Ag₈Ca₃ (space group Im3̄m); r²SCAN; mean atomic volume 22.2 Å3/atom
ordered MgS₀.₂₅Se₀.₅Te₀.₂₅ (space group Pmm2); GGA-PBEsol; mean atomic volume 26.8 Å3/atom
NaBiTi2O6 (space group C2/m); GGA-PBE; mean atomic volume 15.8 Å3/atom
2H-AlCuO₂, under 10 GPa; rigid-ion Morse (force field); mean atomic volume 9.3 Å3/atom; vs experiment: AlCuO2 (P63/mmc) at ambient pressure: volume 9.99 Å³/atom (diffraction)
AsI₂RbSr₂ (space group P6̄m2); GGA-PBEsol; mean atomic volume 38.2 Å3/atom
WMoS2Se2 (space group Cm); GFN1-xTB (tight binding) (remark: doubtful: it relaxed to a cell whose proportions differ from the given one's by over 8%); mean atomic volume 18.1 Å3/atom
NiSi (space group Pmmn), +3.6% biaxial strain parallel to (001); GGA-PBE; mean atomic volume 12.4 Å3/atom; vs experiment: unstrained NiSi (Pnma): volume 12.10 Å³/atom (diffraction)
CdPTe3 (space group R-3); rev-vdW-DF2; mean atomic volume 30.1 Å3/atom
ZnIn2Se4 (space group I-4), -1% biaxial strain in the (001) plane; GGA-PBEsol; mean atomic volume 26.2 Å3/atom; vs experiment: unstrained ZnIn2Se4 (I-4): volume 26.60 Å³/atom (diffraction)
ordered Cd₂Ge₀.₅Si₀.₅O₄ (space group P3m1); GGA-PBEsol; mean atomic volume 13.5 Å3/atom
HNi (space group Fm3̄m); GGA-PBEsol; mean atomic volume 6.2 Å3/atom
Au3AgSn4 (space group R3); GGA-PBE; mean atomic volume 22.9 Å3/atom
Ag₁₂SbSn₃ (space group Pmm2), -4.5% strain applied along the [100] axis; r²SCAN; mean atomic volume 18.8 Å3/atom
AgCu₂Sb (space group F4̄3m); LDA; mean atomic volume 15.6 Å3/atom
cubic HfO₃Pb (space group Pm3̄m); GGA-PBE; mean atomic volume 14.2 Å3/atom; vs experiment: HfO3Pb (Pbam): volume 14.10 Å³/atom (100 K, diffraction)
thortveitite-type Mn₂O₇P₂ (space group C2/m), +0.5% biaxial strain parallel to (100); SevenNet-0 (machine-learned potential); mean atomic volume 12.0 Å3/atom; vs experiment: unstrained Mn2O7P2 (C2/m): volume 11.45 Å³/atom (diffraction)